hybrid DFT (HSE06) predicts that a free-standing 2D crystal of Bi2Te4Zn (space group R-3m) (2-layer stack) has an electron affinity of 4.31 eV.
DFT-PBE gives Fe2NiRu (space group P4/mmm) a lattice constant a of 2.978 Å, a lattice constant c of 5.577 Å, a density of 9.112 g/cm³, a mean distance to the nearest neighbour of 2.508 Å and a shortest distance between two atoms of 2.491 Å.
PET-OMAD-S+D3(BJ) (machine-learned potential) gives the 2H-aluminum nitride(11-20) surface (9.3-Å-thick slab) a surface energy of 2.85 J/m².
In experiments on bulk TaNO (P21/c), the smallest direct gap is 2.67 eV (powder, optical). HSE06@PBE predicts that the (010) surface of beta-TaNO (space group P21/c) (5.0 Å film) has a computed smallest direct gap of 1.728 eV.
DFT (LDA) predicts that the InN3Sc2(110) surface (space group I4/mmm) (4.5-Å-thick slab) has an electron affinity of 3.32 eV.
DFT (r2SCAN) gives AlGa2InO6 (space group Cm) a volume of 11.0 Å³ per atom.
PBE0+D3(BJ) predicts that YInAlN3 (space group P3m1) has a computed band gap of 3.38 eV.
LAK gives N2O2WZr (space group Pc) an electron effective mass of 0.79 electron masses.